DFT results

[AM05] NbAgGe2 (P4/nmm): E_form = -0.2 eV/atom
[MACE-MPA-0 (machine-learned potential)] Ni6CrP (P4/mmm): E_form = -0.1 eV/atom
[rVV10] C4H5NO4S (P-1): calculated direct gap E_g,dir = 3.538 eV
[PBEsol+DMFT] Ni2Te3 (R-3): calculated VBM–CBM gap = 0.0 eV
[PBEsol+DMFT] CoFe3Ir4Sr8 (R3m), lattice parameters set to Sr8Ir4CoPt3 values: maximum long-time d-shell magnetic moment in the paramagnetic phase = 2.424 μ_B, largest instantaneous d-electron local moment = 2.632 μ_B
[r2SCAN] Ag4Au5Cu (P2/m): E_form = -0.1 eV/atom
[r2SCAN] Mn4V3Si (Pmmm) (remark: doubtful): E_form = -0.3 eV/atom
[r2SCAN+D3(BJ)] BiBr2I (C2/m): calculated VBM–CBM gap = 2.8 eV
[r2SCAN] Tl3Co2Mn (P4/mmm): mean atomic volume = 18 Å^3/atom
[PET-OMAD-S (machine-learned potential)] LaYSbBi (R3m): bulk elastic modulus = 52 GPa
[BEEF-vdW] MoP2 (Cmc2_1), at 9 gigapascals: calculated VBM–CBM gap = 0.0 eV; vs observed: MoP2 (orthorhombic Cmc21) at ambient pressure: band gap 0 eV (metallic, no gap)
[vdW-DF3-opt2] Zr3TiSSe7 (P3m1), (0001) biaxial strain, ε_∥ = +3.6%, ε_⊥ = 0: calculated VBM–CBM gap = 0.2 eV
[PET-OMat-S (machine-learned potential)] ReNb8 (I4/mmm): mean atomic volume = 18 Å^3/atom
[r2SCAN] MoAs2 (C2/m), (010) biaxial strain, ε_∥ = +2%, ε_⊥ = 0: calculated VBM–CBM gap = 0.0 eV; vs observed: unstrained MoAs2 (C2/m): band gap 0 eV (a metal, no gap)
[PBEsol+DMFT] Ti6C3S2 (C2/m), (100) biaxial strain, ε_∥ = +2%, ε_⊥ = 0: maximum long-time d-shell magnetic moment in the paramagnetic phase = 0.110 μ_B, largest instantaneous d-electron local moment = 1.561 μ_B, quasiparticle mass renormalization = 1.148
[HSE06] Zn2Cu2Co2ZrHf (P-4m2): DOS within ~0.2 eV of E_F = 0.221 states/eV per atom, spin polarization near E_F = 38.95 %, maximum site-projected spin moment = 1.826 μ_B